crystal	space group	case	method	volume [Å³/atom]	observed
tetragonal GaInN₂	I4̄2d, no. 122	-	PBEsol	13.3	-
w-BN	P63mc	-	LDA	5.8	BN (F-43m): volume 5.91 Å³/atom (diffraction)
trigonal CaZn₂As₂	P3̄m1, no. 164	-	revTPSS	20.5	volume 21.03 Å³/atom (diffraction)
orthorhombic HfTi₃N₄	Cmmm, no. 65	-	LDA	9.6	-
O3-NaRhO₂	-	(112̄0) biaxial strain, ε = +1%	PBE	11.4	unstrained NaRhO2 (R-3m): volume 10.75 Å³/atom (diffraction)
tetragonal LiMg	P4/mmm, no. 123	SL with (m, n) = (1, 1)	PW91	20.2	-
cubic LaB₆	Pm3̄m, no. 221	(001) biaxial strain, ε = -1.6%	PET-OMat-S (machine-learned potential)	9.9	unstrained LaB6 (Pm-3m): volume 10.26 Å³/atom (diffraction)
zinc-blende InP	F-43m	at 2 GPa	r2SCAN	25.0	InP (F-43m) at ambient pressure: volume 25.41 Å³/atom (diffraction)
Zn2STe	R3m	+0.75% biaxial strain in the (0001) plane	MACE-MPA-0+D3(BJ) (machine-learned potential)	23.9	-
tetragonal PbTiO₃	P4mm, no. 99	under an applied pressure of 8 GPa	PBE	12.2	PbTiO3 (P4mm) at ambient pressure: volume 12.68 Å³/atom (298 K, diffraction)
cubic NiAs₂	-	-	PBE	16.2	volume 16.01 Å³/atom (diffraction)
α-CsCl	-	-	PET-OMAD-S (machine-learned potential)	33.5	volume 35.04 Å³/atom (diffraction)
alpha-Ti	-	-	LDA	16.1	volume 17.66 Å³/atom (diffraction)
wurtzite GaN	-	(112̄0) biaxial strain, ε = +1.6%	PBE+D3	11.8	unstrained GaN (P63mc): volume 11.52 Å³/atom (diffraction)
NaCl-type LiI	-	-	LDA	24.7	volume 27.00 Å³/atom (diffraction)
hexagonal CdTe	-	-	PET-OMat-S (machine-learned potential)	36.4	CdTe (F-43m): volume 34.01 Å³/atom (diffraction)